DFT results

1. ErV2Ga4 [I4/mmm]: r2SCAN cell volume per atom 16.3 Å^3/atom [experiment: volume = 16.22 Å³/atom (diffraction)]
2. Li2LaPuF8 [I-4]: r2SCAN cell volume per atom 13.4 Å^3/atom
3. C10H22CoN4O16P4 [P-1]: r2SCAN+U+rVV10 cell volume per atom 9.0 Å^3/atom
4. Ag4OF [P2/m]: r2SCAN cell volume per atom 14.5 Å^3/atom
5. BaPrAlSe4 [P2_1/m]: r2SCAN+rVV10 cell volume per atom 28.5 Å^3/atom
6. TlAgSbTe3 [P21/m]: r2SCAN+rVV10 cell volume per atom 31.2 Å^3/atom
7. Mg8IrPt2 [C2/m]: r2SCAN cell volume per atom 18.0 Å^3/atom
8. NiCr2Ti3(PO4)6 [P1]: r2SCAN+U cell volume per atom 12.2 Å^3/atom
9. Li6PdH8 [Fm-3m]: r2SCAN cell volume per atom 8.6 Å^3/atom
10. Ti2GeN [R-3m]: r2SCAN cell volume per atom 12.9 Å^3/atom
11. Zn2CrWO6 [P21/c]: r2SCAN+U cell volume per atom 10.2 Å^3/atom
12. FrLiCdTe2 [I-4m2]: r2SCAN+rVV10 cell volume per atom 34.1 Å^3/atom
13. KSr2Nb3O9 [P-3m1]: r2SCAN cell volume per atom 13.0 Å^3/atom
14. K2LiMn(CO3)(PO4) [P2_1/m]: r2SCAN+U cell volume per atom 13.9 Å^3/atom
15. TaW3B4 [Pmm2]: r2SCAN cell volume per atom 10.6 Å^3/atom
16. Li4Sc3AlSe8 [R-3m]: r2SCAN cell volume per atom 20.2 Å^3/atom
17. Mg2NiIrGe2 [Ibam]: r2SCAN cell volume per atom 16.4 Å^3/atom
18. NpSCl [Pmmn]: r2SCAN+rVV10 cell volume per atom 25.5 Å^3/atom
19. Hf2Co2Pt [P4/mbm]: r2SCAN cell volume per atom 15.5 Å^3/atom
20. ZrCuGa [P6_3/mmc]: r2SCAN cell volume per atom 16.2 Å^3/atom
21. Pd2Ge [P4/nmm]: r2SCAN cell volume per atom 15.5 Å^3/atom
22. Zn5Ge [Cmmm]: r2SCAN cell volume per atom 15.2 Å^3/atom
23. CaCuF6 [C2/m]: r2SCAN cell volume per atom 11.9 Å^3/atom
24. Gd5O4(SeO3)2Cl3 [C2/m]: r2SCAN cell volume per atom 16.7 Å^3/atom